Calculated properties

Crystal & Symmetry & Case & Theory & Result & measured \\
\hline
TaSiC$_{2}$ & P3m1, no. 156 & Al$_\text{Si}$ (site 1 of 2), 1 out of 8 & r2SCAN & lattice constant a 3.249 Å; c lattice constant 10.83 Å; average bond length at the dopant site (4 nearest neighbors) 2.026 Å; change in cell volume per atom 0.949 % & - \\
ordered W$_{0.5}$Mo$_{0.5}$S$_{2}$ & Pmma, no. 51 & P$_\text{S}$ (next to 1 Mo and 2 W), 1 out of 16 & r2SCAN+D3(BJ) & lattice constant a 12.16 Å; b 3.184 Å; c lattice constant 5.512 Å; average bond length at the dopant site (3 nearest neighbors) 2.407 Å; change in cell volume per atom -0.782 % & - \\
Ga$_{5}$AlN$_{6}$ & R3, no. 146 & P$_\text{N}$ (site 2 of 4), 1 out of 24 & r2SCAN & lattice constant a 5.543 Å; c lattice constant 15.63 Å; average bond length at the dopant site (4 nearest neighbors) 2.207 Å; change in cell volume per atom 2.625 % & - \\
stishovite (SiO2) & P42/mnm & P substituting for O, 1 in 16 & r2SCAN & lattice constant a 4.426 Å; c lattice constant 2.693 Å; average bond length at the dopant site (3 nearest neighbors) 2.119 Å; change in cell volume per atom 12.34 % & - \\
SnPtSe$_{4}$ & P$\bar{3}$m1, no. 164 & - & PBE+D3(BJ) & lattice constant a 3.811 Å; c lattice constant 10.75 Å & - \\
Ti3VO8 & Cm & - & PBE & lattice constant a 12.27 Å; b 3.757 Å; c lattice constant 6.586 Å; ρ$_{calc}$ 3.690 g/cm³; mean distance to the closest neighbouring atom 1.845 Å; β (conventional cell) 107.1 deg & - \\
Ti$_{2}$CrN$_{3}$ & Immm, no. 71 & - & PBEsol & lattice constant a 2.953 Å; b 4.172 Å; c lattice constant 8.762 Å; ρ$_{calc}$ 5.837 g/cm³; mean distance to the closest neighbouring atom 2.055 Å; avg. distance from Cr to its 6 NNs 2.069 Å & - \\
WC-type zirconium monotelluride & - & Ti$_\text{Zr}$, 12.5% Ti-doped & PBE & lattice constant a 3.785 Å; c lattice constant 3.861 Å; average bond length at the dopant site (6 nearest neighbors) 2.870 Å; change in cell volume per atom -1.294 % & - \\
LiVF$_{4}$ & I4$_{1}$/a, no. 88 & - & PBEsol & lattice constant a 4.841 Å; c lattice constant 9.707 Å; ρ$_{calc}$ 3.909 g/cm³; mean distance to the closest neighbouring atom 1.944 Å; min. internuclear distance 1.930 Å & - \\
η2-AlCu & - & Zn$_\text{Cu}$ (site 2 of 3), 10% Zn-doped & r2SCAN & lattice constant a 12.04 Å; b 4.075 Å; c lattice constant 6.908 Å; average bond length at the dopant site (11 nearest neighbors) 2.617 Å; change in cell volume per atom 1.372 % & - \\
Zn$_{3}$PbSn$_{2}$P$_{6}$ & P$\bar{4}$m2, no. 115 & - & PBE & lattice constant a 4.076 Å; c lattice constant 17.09 Å & - \\
ordered Li$_{2}$MgSi$_{0.5}$Sn$_{0.5}$ & Cmm2, no. 35 & - & PBEsol & lattice constant a 9.188 Å; b 9.192 Å; c lattice constant 6.555 Å & - \\
ZrNI & R-3m & - & PBE+D3(BJ) & lattice constant a 3.707 Å; c lattice constant 31.21 Å; ρ$_{calc}$ 6.227 g/cm³; mean distance to the closest neighbouring atom 2.456 Å; avg. interlayer spacing 10.40 Å & a = 3.718, c = 31.381 Å (single crystal, single-crystal X-ray diffraction); ZrNI (FeOCl type, Pmmn): density = 5.31 g/cm³ (X-ray density, X-ray powder diffraction) \\
ordered MoTe$_{0.75}$S$_{1.25}$ & Cm, no. 8 & - & r2SCAN+D3(BJ) & lattice constant a 26.99 Å; b 3.299 Å; c lattice constant 5.663 Å; β (conventional cell) 99.20 deg & - \\
ordered Ga$_{0.5}$Al$_{0.5}$P$_{0.625}$As$_{0.375}$ & Cm, no. 8 & C$_\text{P}$ (site 2 of 5), 1 out of 10 & r2SCAN & lattice constant a 25.58 Å; b 3.864 Å; c lattice constant 6.701 Å; average bond length at the dopant site (4 nearest neighbors) 2.034 Å; change in cell volume per atom -3.131 % & - \\
ordered PtS$_{0.5}$Se$_{1.5}$ & Cm, no. 8 & - & PBE+D3(BJ) & lattice constant a 11.56 Å; b 3.723 Å; c lattice constant 6.444 Å & - \\